At the MACE-MPA-0 (machine-learned potential) level, TiTa intermetallic (#65) shows an average volume per atom of 18 Å3/atom.
At the DFT-PBEsol level, ordered Cs$_{0.5}$Na$_{1.5}$O (#12) shows an average volume per atom of 19 Å3/atom.
At the DFT-PBEsol level, HfSiO$_4$ (#109) shows an average volume per atom of 10 Å3/atom. Measurements on HfSiO4 (I41/amd) find a volume of 10.73 Å³/atom (diffraction).
At the DFT-PBEsol level, SnSiGe2 (P3m1) shows an average volume per atom of 25 Å3/atom.
At the DFT (LDA) level, Fe2CoNi (P4/mmm) shows an average volume per atom of 10 Å3/atom.
At the PET-OMAD-S (machine-learned potential) level, BC8 Ge shows an average volume per atom of 21 Å3/atom. Measurements on Ge (Fd-3m) find a volume of 22.63 Å³/atom (298 K, diffraction).
At the DFT-PBEsol level, ordered Zr$_{0.75}$Ti$_{0.25}$GeSi (#21) shows an average volume per atom of 16 Å3/atom.
At the r2SCAN+rVV10 level, ScBiSTe$_2$ (#160) shows an average volume per atom of 29 Å3/atom.
At the EAM (force field) level, ordered W$_{0.8}$Mo$_{0.2}$ (#69) shows an average volume per atom of 16 Å3/atom.
According to DFT-PBE, ilmenite-type ZnTiO3 (R-3) has an average volume per atom of 11 Å3/atom.
According to r2SCAN+D3(BJ), Nb2MoWS4Se4 (Pm) has an average volume per atom of 20 Å3/atom.
According to MACE-MPA-0 (machine-learned potential), the zinc tin antimonide ZnSnSb$_2$ (#115) (remark: doubtful: it relaxed to a cell whose proportions differ from the given one's by over 8%) has an average volume per atom of 29 Å3/atom.
According to SevenNet-l3i5 (machine-learned potential), the zirconium tantalum niobium nitride ZrTa$_2$Nb$_3$N$_6$ (#6) has an average volume per atom of 11 Å3/atom.
According to MACE-MPA-0 (machine-learned potential), ordered Sn$_{0.25}$Ge$_{0.5}$Si$_{0.25}$O$_2$ (#2) has an average volume per atom of 10 Å3/atom.
At the DFT-PBEsol level, the barium aluminum silicide Ba$_3$Al$_2$Si$_2$ (#71) shows an average volume per atom of 30 Å3/atom. Measurements on it find a volume of 29.86 Å³/atom (diffraction).
At the SevenNet-l3i5+D3(BJ) (machine-learned potential) level, BiSbSTe$_2$ (#12) shows an average volume per atom of 31 Å3/atom.